{"compound": "chalcopyrite CuGaTe2", "space_group": "I-42d", "method": "revPBE", "orientation-averaged shear modulus G [GPa]": 23.7, "aggregate Young's modulus [GPa]": 60.1, "isotropic Poisson ratio ν": 0.267, "stiffness matrix element C11 [GPa]": 63.9, "stiffness matrix element C12 [GPa]": 32.8, "stiffness matrix element C13 [GPa]": 32.5, "lab value": "Young's modulus 60.4 GPa (chalcopyrite, ultrasound)"}
{"compound": "lutetium", "space_group": "P63/mmc", "method": "r²SCAN", "orientation-averaged shear modulus G [GPa]": 36.5, "aggregate Young's modulus [GPa]": 87.5, "isotropic Poisson ratio ν": 0.199, "stiffness matrix element C11 [GPa]": 99.7, "stiffness matrix element C12 [GPa]": 33.7, "stiffness matrix element C13 [GPa]": 17.0, "lab value": "shear modulus 27.1 GPa (hcp, 300 K), Young's modulus 68.6 GPa (hcp, 300 K), Poisson's ratio 0.261 (hcp), C11 88.96 GPa (hcp, single crystal, 147.4 K), C12 32 GPa (hcp, single crystal, 300 K), C13 28 GPa (single crystal)"}
{"compound": "Ti4Ni2O", "space_group": "Fd-3m", "method": "HSE06+D3", "orientation-averaged shear modulus G [GPa]": 124, "aggregate Young's modulus [GPa]": 310, "isotropic Poisson ratio ν": 0.251, "stiffness matrix element C11 [GPa]": 363, "stiffness matrix element C12 [GPa]": 129, "stiffness matrix element C13 [GPa]": 129, "lab value": "Ti4Ni2O (phase not stated): Young's modulus 261.9 GPa (reaction phase in brazed joint, nanoindentation)"}
{"compound": "antifluorite Be2B", "space_group": "Fm-3m", "method": "rev-vdW-DF2", "orientation-averaged shear modulus G [GPa]": 114, "aggregate Young's modulus [GPa]": 271, "isotropic Poisson ratio ν": 0.194, "stiffness matrix element C11 [GPa]": 263, "stiffness matrix element C12 [GPa]": 89.9, "stiffness matrix element C13 [GPa]": 89.9, "lab value": "shear modulus 130 GPa (ceramic, contains BeO and BeB2 impurities, some porosity)"}
{"compound": "B1 rubidium fluoride", "method": "rVV10", "orientation-averaged shear modulus G [GPa]": 15.3, "aggregate Young's modulus [GPa]": 39.5, "isotropic Poisson ratio ν": 0.294, "stiffness matrix element C11 [GPa]": 70.3, "stiffness matrix element C12 [GPa]": 12.9, "stiffness matrix element C13 [GPa]": 12.9, "lab value": "shear modulus 12.7 GPa, Young's modulus 33.35 GPa (NaCl structure, polycrystal, 298 K, Voigt-Reuss-Hill average of single-crystal constants, from single-crystal elastic constants), Poisson's ratio 0.276 (298.15 K), C11 55.25 GPa (NaCl structure, single crystal, 298 K, adiabatic, ultrasonic), C12 14 GPa (NaCl type, single crystal, 298 K)"}
{"compound": "hexagonal diiron phosphide", "method": "rev-vdW-DF2", "orientation-averaged shear modulus G [GPa]": 87.6, "aggregate Young's modulus [GPa]": 232, "isotropic Poisson ratio ν": 0.323, "stiffness matrix element C11 [GPa]": 325, "stiffness matrix element C12 [GPa]": 134, "stiffness matrix element C13 [GPa]": 187}
{"compound": "L12 trinickel aluminide", "method": "r2SCANh", "orientation-averaged shear modulus G [GPa]": 103, "aggregate Young's modulus [GPa]": 263, "isotropic Poisson ratio ν": 0.281, "stiffness matrix element C11 [GPa]": 272, "stiffness matrix element C12 [GPa]": 163, "stiffness matrix element C13 [GPa]": 163, "lab value": "shear modulus 77.8 GPa (L1_2), Young's modulus 203.1 GPa (polycrystal, 298 K), Poisson's ratio 0.3 (L1_2), C11 230 GPa, C12 147.9 GPa (single crystal, 300 K)"}
{"compound": "zircon-type lutetium orthophosphate", "space_group": "I41/amd", "method": "PBE+D3", "orientation-averaged shear modulus G [GPa]": 70.2, "aggregate Young's modulus [GPa]": 182, "isotropic Poisson ratio ν": 0.300, "stiffness matrix element C11 [GPa]": 286, "stiffness matrix element C12 [GPa]": 30.3, "stiffness matrix element C13 [GPa]": 102, "lab value": "shear modulus 73.3 GPa (Hill average of elastic constants measured by Brillouin scattering), Young's modulus 192.1 GPa (Hill average of elastic constants measured by Brillouin scattering), Poisson's ratio 0.31 (Hill average of elastic constants measured by Brillouin scattering), C11 320 GPa (Brillouin scattering), C12 36 GPa (Brillouin scattering), C13 115 GPa (Brillouin scattering)"}
{"compound": "V2AlC MAX phase", "space_group": "P63/mmc", "method": "r2SCAN0", "orientation-averaged shear modulus G [GPa]": 142, "aggregate Young's modulus [GPa]": 347, "isotropic Poisson ratio ν": 0.222, "stiffness matrix element C11 [GPa]": 382, "stiffness matrix element C12 [GPa]": 100, "stiffness matrix element C13 [GPa]": 138, "lab value": "shear modulus 116 GPa (polycrystal, ultrasonic speeds of sound), Young's modulus 277 GPa (polycrystal, sound velocity), Poisson's ratio 0.2 (211 MAX phase)"}
{"compound": "forsterite (magnesium orthosilicate)", "space_group": "Pnma", "method": "revPBE", "orientation-averaged shear modulus G [GPa]": 68.9, "aggregate Young's modulus [GPa]": 171, "isotropic Poisson ratio ν": 0.241, "stiffness matrix element C11 [GPa]": 172, "stiffness matrix element C12 [GPa]": 62.4, "stiffness matrix element C13 [GPa]": 54.2, "lab value": "shear modulus 81.1 GPa (forsterite (olivine), single crystal, 298 K, isotropic average), Young's modulus 198 GPa (296 K, from the bulk modulus and Poisson's ratio measured by Chung), Poisson's ratio 0.239 (orthorhombic, polycrystal, 293 K)"}
{"compound": "chromite (FeCr2O4)", "method": "BLYP", "orientation-averaged shear modulus G [GPa]": 73.1, "aggregate Young's modulus [GPa]": 191, "isotropic Poisson ratio ν": 0.309, "stiffness matrix element C11 [GPa]": 241, "stiffness matrix element C12 [GPa]": 129, "stiffness matrix element C13 [GPa]": 129, "lab value": "shear modulus 104.9 GPa (chromite, spinel, single crystal, 298 K), C11 322 GPa (chromite, spinel, single crystal, 298 K), C12 143.7 GPa (chromite, single crystal, 298 K)"}
{"compound": "perovskite potassium magnesium trifluoride", "method": "revPBE+D3", "orientation-averaged shear modulus G [GPa]": 44.3, "aggregate Young's modulus [GPa]": 108, "isotropic Poisson ratio ν": 0.223, "stiffness matrix element C11 [GPa]": 123, "stiffness matrix element C12 [GPa]": 36.1, "stiffness matrix element C13 [GPa]": 36.1, "lab value": "shear modulus 48.9 GPa (298 K, ultrasonic pulse superposition), Poisson's ratio 0.234 (cubic perovskite, 298 K, Hill average of single-crystal elastic constants, ultrasonic pulse), C11 138.5 GPa (298 K, ultrasonic pulse superposition), C12 44.1 GPa (298 K, ultrasonic pulse superposition)"}
{"compound": "cobalt(II) orthosilicate", "space_group": "Pnma", "method": "r2SCAN+D4", "orientation-averaged shear modulus G [GPa]": 62.0, "aggregate Young's modulus [GPa]": 164, "isotropic Poisson ratio ν": 0.323, "stiffness matrix element C11 [GPa]": 202, "stiffness matrix element C12 [GPa]": 107, "stiffness matrix element C13 [GPa]": 111, "lab value": "shear modulus 62 GPa (ultrasonic resonance), Poisson's ratio 0.316 (olivine, single crystal, 298 K, Hill average of single-crystal constants, resonance)"}
{"compound": "sapphire (aluminium oxide)", "method": "BLYP", "orientation-averaged shear modulus G [GPa]": 140, "aggregate Young's modulus [GPa]": 347, "isotropic Poisson ratio ν": 0.241, "stiffness matrix element C11 [GPa]": 439, "stiffness matrix element C12 [GPa]": 145, "stiffness matrix element C13 [GPa]": 97.4, "lab value": "shear modulus 163.2 GPa (corundum, 298 K, isotropic average), Young's modulus 390 GPa (99.5% Al2O3 ceramic), Poisson's ratio 0.235 (isotropic average of measured elastic constants), C11 495 GPa (sapphire (corundum), 298 K), C12 158 GPa (sapphire, single crystal), C13 111 GPa (trigonal, single crystal, 298 K, adiabatic)"}
{"compound": "hauerite (manganese disulfide)", "space_group": "Pa-3", "method": "r2SCAN0", "orientation-averaged shear modulus G [GPa]": 39.0, "aggregate Young's modulus [GPa]": 98.7, "isotropic Poisson ratio ν": 0.266, "stiffness matrix element C11 [GPa]": 125, "stiffness matrix element C12 [GPa]": 42.8, "stiffness matrix element C13 [GPa]": 42.8}
{"compound": "thallium metal", "space_group": "P63/mmc", "method": "r2SCAN+D3", "orientation-averaged shear modulus G [GPa]": 6.43, "aggregate Young's modulus [GPa]": 18.2, "isotropic Poisson ratio ν": 0.414, "stiffness matrix element C11 [GPa]": 40.5, "stiffness matrix element C12 [GPa]": 33.3, "stiffness matrix element C13 [GPa]": 29.0, "lab value": "shear modulus 5.3 GPa (single crystal, Hill average of measured single-crystal constants), Young's modulus 8.2 GPa, Poisson's ratio 0.45 (polycrystal, 295 K), C11 41.9 GPa (hexagonal, single crystal, 298 K), C12 35.4 GPa (single crystal, 300 K), C13 29.9 GPa (hexagonal, single crystal, 298 K)"}